HgZnSSe (P3m1), +2% biaxial strain in the (0001) plane by optPBE-vdW => energy difference ΔE with respect to the unstrained lattice 4.744 meV per atom, average in-plane stress (σ_xx + σ_yy)/2 (tensile > 0) 1.519 GPa
Ba2OPo (P4/nmm) by r2SCAN => hole effective mass m_h* harmonically averaged over directions 0.637 m₀
SrLaZnIn (F-43m) by AM05 => ΔH_f -0.3 eV per atom
Sn2CuIn (P4/mmm), using the Ag2CuIn cell parameters by r2SCAN (remark: doubtful) => average band velocity magnitude at E_F 11.81 10⁵ m/s
SrLuCo4Ge4 (Cmmm) by optB86b-vdW (remark: doubtful: it includes the strain energy of another functional's geometry) => E_mix (ref. LuCo2Ge2 and SrCo2Ge2, both I4/mmm) 27.50 meV per atom
LiAgIn2Te4 (I-4), using the LiAgGa2Te4 cell parameters by r2SCAN (remark: without LO-TO splitting) => highest phonon wavenumber at q = 0 (without LO–TO splitting) 391 cm-1
ZrNiGeSi (Pmn2_1) by WC => volume per atom 15 Å^3/atom
Mo3Ru2Ni (P-6m2) by PBEsol => volume per atom 14 Å^3/atom
GeSb2STe3 (R3m) by HISS+SOC (remark: doubtful: the gap is so narrow that the bands may be crossed or inverted) => calculated minimum direct band gap 0.132 eV
ZrIr2As2 (I4/mmm) by MACE-MPA-0 (machine-learned potential) (remark: doubtful: it relaxed to a cell whose proportions differ from the given one's by over 8%) => single-crystal elastic constant C11 161.6 GPa, single-crystal elastic constant C12 134.7 GPa, single-crystal elastic constant C13 153.7 GPa, single-crystal elastic constant C33 287.3 GPa, single-crystal elastic constant C44 -62.48 GPa
TiIr (Cmcm) by r2SCAN => volume per atom 15 Å^3/atom [measured: TiIr (P4/mmm): volume = 14.74 Å³/atom (diffraction)]
TaWRe2P4 (Fmm2) by HSE06 => volume per atom 14 Å^3/atom
MgCdSe2 (P4/mmm) by HSEsol => calculated bandgap 0.2 eV
lanthanum orthoniobate (F-43m) by HSE06 => minimum optical phonon frequency ω_min at the Γ point (imaginary modes negative) 50.96 cm-1
PbSi3CGe3 (Amm2), (010) plane strained biaxially by +2.25%, remaining dimensions unchanged by HSE06 (remark: without LO-TO splitting) => highest phonon wavenumber at q = 0 (without LO–TO splitting) 613 cm-1
Sb2Ga2S5Se (C2) by rev-vdW-DF2 (remark: doubtful: it includes the strain energy of another functional's geometry) => ΔH_f -0.4 eV per atom
beta-cristobalite SiO2 (I-42d), +1% uniaxial strain along [100] by non-SCC DFTB (tight binding) => volume per atom 14 Å^3/atom [measured: unstrained SiO2 (P3121): volume = 12.62 Å³/atom (diffraction)]
InGaTe2 (P4/mmm), pressurized to 1.5 GPa by PBEsol => intrinsic resistivity at 300 K 21 uOhm cm
BaAl2H2 (P-3m1), using the BaGa2H2 cell parameters by r2SCAN (remark: doubtful) => intrinsic resistivity at 300 K 29 uOhm cm
TaNbAsP (Pmm2), under biaxial strain of -2% in the (001) plane by HSE12s => volume per atom 16 Å^3/atom
barium molybdate(VI) (Cmcm) by PBEsol => ΔH_f -2.6 eV per atom [measured: BaMoO4 (I41/a): formation enthalpy = -373.8 kcal/mol (298 K)]
NaGaGeS4 (I-4) by PBEsol => ΔH_f -0.7 eV per atom
HfVGa (P4/nmm) by WC => volume per atom 16 Å^3/atom
CaZnF5 (C2/c), using the SrZnF5 cell parameters by PET-MAD-S 1.6 (machine-learned potential) (remark: without LO-TO splitting) => highest phonon wavenumber at q = 0 (without LO–TO splitting) 491 cm-1
TaCr2 (Fd-3m), -2% uniaxial strain along [111] by LDA => DOS near E_F (about ±0.2 eV) 1.053 states/eV per atom
La2AlCd (P4/mmm) by LDA => volume per atom 27 Å^3/atom
RbPbSbBr4Cl2 (C2) by HSE06 => highest zone-center phonon frequency of the computed cell 215.1 cm-1, E_mix (ref. RbPbSbCl6 and RbPbSbBr6, both P312) -0.274 meV per atom
K2ThGeSeS3 (Pm) by HLE17 => calculated bandgap 2.0 eV
CuIn2PS2 (I-4m2) by PET-OMat-S (machine-learned potential) => volume per atom 23 Å^3/atom
CaCuSiGe2 (I4mm) by PET-OMat-S (machine-learned potential) (remark: without LO-TO splitting) => highest phonon wavenumber at q = 0 (without LO–TO splitting) 340 cm-1
Al2BP3 (I-4m2), shear strain of +2.25% between the [001] and [110] directions by r2SCAN => minimum optical phonon frequency ω_min at the Γ point (imaginary modes negative) 135.7 cm-1, direction-averaged lattice contribution to the thermal conductivity at 300 K 47.92 W m-1 K-1, κ_L (⊥ c, 300 K) 51.84 W m-1 K-1, isotropic average of the lattice thermal conductivity tensor at 300 K in the absence of isotopic disorder 48.35 W m-1 K-1
Na2MgSnSe4 (I-4) by r2SCAN => minimum optical phonon frequency ω_min at the Γ point (imaginary modes negative) 55.88 cm-1, mean clamped-ion dielectric constant 4.453, static refractive index n(0) averaged over directions 2.110, birefringence n_∥ − n_⊥ relative to the optic axis 0.022